PBE run on h-BN (P63/mmc), +0.75% biaxial strain in the (0001) plane finished: calculated direct band gap = 3.489 eV; vs measured: BN (hexagonal (h-BN), P63/mmc): smallest direct gap = 6.4 eV (film, 300 K, photocurrent spectroscopy)
HSE03 run on CaMnAsBi (I4/mmm), +1.5% biaxial strain in the (001) plane (remark: doubtful: the step to a band edge, which was taken from another method's bands, may not hold here) finished: calculated direct band gap = 0.338 eV
GW (G₀W₀@PBE) run on GaAlN2 (P3m1), -0.75% uniaxial strain along [11-20] finished: calculated direct band gap = 4.471 eV
PBE0 run on ScGaAl2N4 (P-42m), +1.5% shear strain between [001] and [100] finished: calculated direct band gap = 5.424 eV
HSE06 run on wurtzite ZnS (P63mc) finished: calculated direct band gap = 3.538 eV; vs measured: band gap = 3.91 eV (2H, 2 K, gap at Gamma)
LDA run on ZrSiC2 (P3m1), -0.8% biaxial strain in the (0001) plane finished: calculated direct band gap = 0.897 eV
HSE06+D3(BJ) run on ZrTiS4 (P-4m2) finished: calculated direct band gap = 1.158 eV
r2SCAN+D3(BJ) run on rock-salt NaCl (Fm-3m) finished: calculated direct band gap = 6.106 eV; vs measured: band gap = 8.5 eV (NaCl structure, approximate value)
HSE06@PBE run on Sn2S3Se (P3m1) finished: calculated direct band gap = 1.918 eV
LDA run on NbW2ReTe8 (Pmm2) finished: calculated direct band gap = 0.638 eV
r2SCAN run on In2GaAlO6 (Cm), -1.2% biaxial strain in the (100) plane finished: calculated direct band gap = 2.572 eV
HSE06 run on Cr2O3 (R-3c) finished: calculated direct band gap = 4.623 eV, maximum atom-resolved spin moment = 2.837 Bohr magnetons; vs measured: ordered moment = 2.8 μB (for Cr, 4.2 K); Cr2O3 (corundum, R-3c): smallest direct gap = 3.2 eV (film, 300 K, UV-Vis-IR absorption)
HSE06 run on ZrSiO4 (P2), on the lattice of TiSiO4 finished: calculated direct band gap = 6.638 eV
SCAN run on InF3 (Pm-3m), on the lattice of ScF3 finished: calculated direct band gap = 6.179 eV; vs measured: unstrained InF3 (R-3c): band gap = 8.2 eV
HSE06@PBE run on rock-salt SrO (Fm-3m) finished: calculated direct band gap = 5.092 eV; vs measured: smallest direct gap = 5.79 eV (NaCl type, single crystal, 2 K, direct gap at X point)
HSE06@PBE run on Ga2AlPAs2 (P3m1), -0.5% biaxial strain in the (0001) plane finished: calculated direct band gap = 1.598 eV
HSE06 run on Sn4SSeTe2 (Pm), +1.6% biaxial strain in the (001) plane, other dimensions held finished: calculated direct band gap = 1.294 eV
PBE+D3(BJ) run on MgCd2ZnTe4 (Cm), +3% shear strain between [100] and [010] finished: calculated direct band gap = 1.076 eV
PBE run on MoSSe (P-6m2) finished: calculated direct band gap = 0.869 eV
rev-vdW-DF2 run on ScGe2SbTe5 (P3m1) finished: calculated direct band gap = 0.412 eV
HSE06@PBE run on Ca2PI (R-3m), +1.2% uniaxial strain along [11-20] finished: calculated direct band gap = 2.909 eV
HSE06@PBE run on MgSnO3 (R32), at 5 GPa finished: calculated direct band gap = 4.349 eV
PBE+D3 run on In3AlP4 (Cm), -2.4% uniaxial strain along [001], other dimensions held finished: calculated direct band gap = 1.154 eV; vs measured: In3AlP4 (alloy, P63mc): band gap = 2.05 eV (nanostructure, 300 K, cathodoluminescence)
PBE run on beta-Ga2Se3 (Cc), -1.5% biaxial strain in the (100) plane finished: calculated direct band gap = 0.997 eV; vs measured: unstrained Ga2Se3 (β, Cc): band gap = 1.98 eV (300 K, electrical)